Simulation summary

Crystal  Space group  System  Theory  Volume [Å³/atom]  expt.
wurtzite SiGe  P63mc  -  rSCAN  21.4  -
Ti2NbAl5  Pmm2, no. 25  -  GGA-PBEsol  15.7  -
In4Al2AsSb5  P3m1, no. 156  -  GGA-PBEsol  31.7  -
ScIn2N3  Immm, no. 71  -  GGA-PBEsol  12.2  -
Hf3TeS2H3Br3  Cm, no. 8  -  MACE-MPA-0+D3(BJ) (machine-learned potential)  18.8  -
Ga3AlNSb3  Pmm2, no. 25  -  r²SCAN  23.7  -
cubic boron arsenide  F-43m, no. 216  +0.8% uniaxial deformation along [110]  HSE06  13.6  unstrained BAs (F-43m): volume = 13.63 Å³/atom (diffraction)
MgCu2SiTe3Se  Cm  -  HISS+SOC  26.3  -
BiGaSO6  P312, no. 149  -  r²SCAN  11.3  -
Ba2CuAu  P63/mmc  -  LDA  34.4  -
beryllium selenide  P-3m1, no. 164  -  PET-MAD-S 1.6+D3(BJ) (machine-learned potential)  18.1  -
InSnTe3  P-31m, no. 162  -  LDA  32.8  -
Li2AlIrO4  P2/m, no. 10  (100)-plane biaxial strain: +1%  GGA-PBEsol  9.0  -
ZrPt2S2Se4  Cm  -  r²SCAN+D3(BJ)  21.9  -
SrZnC2N4  Cmcm  -  GGA-PBEsol  14.1  -
Zr3Rh2PdAl3  P-62m  -  r²SCAN  17.3  -